Calculated properties

Calculations on Ta$_2$NbWCo$_{12}$ intermetallic in I4/mmm (-0.8% biaxial strain in the (001) plane) with PET-OMAD-S (machine-learned potential) yield an atomic volume of 11.3 Å³/atom.

With PET-OMAD-S (machine-learned potential), we obtain for Sn2ZnSe3 in P-3m1 an atomic volume of 23.4 Å³/atom.

With CHGNet 0.3.0 (machine-learned potential), we obtain for SiPbN$_2$F$_2$ in Cmmm an atomic volume of 12.4 Å³/atom.

Calculations on Sc3SnB in Pm-3m (at 6 GPa) with r²SCAN+rVV10 yield an atomic volume of 18.8 Å³/atom. Experimentally, Sc3SnB (Pm-3m) at ambient pressure has a volume of 19.10 Å³/atom (diffraction).